Simulation summary

Within r²SCAN, NiAs-type cobalt monosulfide (space group P6_3/mmc) is found to have a volume of 13.1 Å³/atom. Experiment gives it a volume of 12.66 Å³/atom (diffraction). monoclinic SnGe4O9 (space group C2) was studied in r²SCAN, where its volume equals 12.8 Å³/atom. monoclinic SrLaMgRuO6 (space group Pc) was studied in r²SCAN, where its volume equals 12.2 Å³/atom. orthorhombic MgZnSe2 (space group Pmc2_1) was studied in r2SCAN+rVV10, where its volume equals 24.2 Å³/atom. monoclinic SbP2O6F (space group C2/c) was studied in r2SCAN+rVV10, where its volume equals 14.7 Å³/atom. Within r²SCAN, monoclinic molybdic oxide (space group Pc) is found to have a volume of 13.6 Å³/atom. Measurements on MoO3 (Pnma) find a volume of 12.68 Å³/atom (diffraction). rhombohedral barium orthoborate (space group R-3c) was studied in r²SCAN, where its volume equals 16.1 Å³/atom. Within r²SCAN, BaZn(SeO3)2 (space group P21/c) is found to have a volume of 16.4 Å³/atom. orthorhombic Ba2TaO3N (space group Cmcm) was studied in r²SCAN, where its volume equals 16.3 Å³/atom. rhombohedral LiSr3TaO6 (space group R-3c) was studied in r²SCAN, where its volume equals 14.1 Å³/atom. Within r²SCAN, tetragonal Ag2BeSnS4 (space group I-4) is found to have a volume of 21.2 Å³/atom. Within r2SCAN+rVV10, CaFe2O4-type BaDy2S4 is found to have a volume of 25.4 Å³/atom. monoclinic terbium disulfide (space group P2_1/c) was studied in r²SCAN, where its volume equals 20.3 Å³/atom. Within r2SCAN+U, tetragonal Sr2MnMoO6 (space group I4/m) is found to have a volume of 12.4 Å³/atom. When Sr2MnMoO6 (P21/c) is measured, the volume is 12.81 Å³/atom (diffraction). monoclinic K3AcBi2S6 (space group C2/m) was studied in r2SCAN+rVV10, where its volume equals 28.1 Å³/atom. tetragonal Hg4Te3S (space group P-4m2) was studied in r2SCAN+rVV10, where its volume equals 32.3 Å³/atom. Within r2SCAN+rVV10, tetragonal CuInGeSe4 (space group I-4) is found to have a volume of 25.1 Å³/atom. tetragonal MgCd4O5 (space group I-4) was studied in r²SCAN, where its volume equals 15.3 Å³/atom. orthorhombic Yb2Ni3B6 (space group Cmmm) was studied in r²SCAN, where its volume equals 10.2 Å³/atom. As measured, it has a volume of 10.27 Å³/atom (diffraction). monoclinic strontium phosphinate (space group C2/c) was studied in r2SCAN+rVV10, where its volume equals 12.0 Å³/atom. When it is measured, the volume is 12.49 Å³/atom (293 K, diffraction). Within r2SCAN+rVV10, monoclinic CuMg2InSe4 (space group Cm) is found to have a volume of 25.1 Å³/atom. Within r²SCAN, trigonal Hg2ZnS3 (space group P3m1) is found to have a volume of 23.7 Å³/atom. monoclinic Al4(P2S6)3 (space group C2) was studied in r2SCAN+rVV10, where its volume equals 20.5 Å³/atom. Within r²SCAN, orthorhombic Cu2MnSiS4 (space group Pmn2_1) is found to have a volume of 18.4 Å³/atom. Within r2SCAN+rVV10, rhombohedral thallium bismuth diselenide (space group R-3m) is found to have a volume of 29.5 Å³/atom. orthorhombic MgZrN2 (space group Pnma) was studied in r²SCAN, where its volume equals 13.3 Å³/atom. Within r2SCAN+rVV10, Na2TiI6 (space group P21/c) is found to have a volume of 34.5 Å³/atom. Na2Ni3(PO4)2(OH)2 (space group C2/m) was studied in r2SCAN+U, where its volume equals 10.2 Å³/atom. rhombohedral Lu2(SO4)3 (space group R-3c) was studied in r²SCAN, where its volume equals 16.4 Å³/atom. Sr4GaRuO8 (space group Cmmm) was studied in r²SCAN, where its volume equals 13.6 Å³/atom. tetragonal HgAu2F8 (space group P4/mcc) was studied in r²SCAN, where its volume equals 15.9 Å³/atom. In the lab, it shows a volume of 15.70 Å³/atom (diffraction). Within r2SCAN+U+rVV10, triclinic vanadium trichloride (space group P-1) is found to have a volume of 23.1 Å³/atom. In the lab, VCl3 (R-3) shows a volume of 22.62 Å³/atom (diffraction).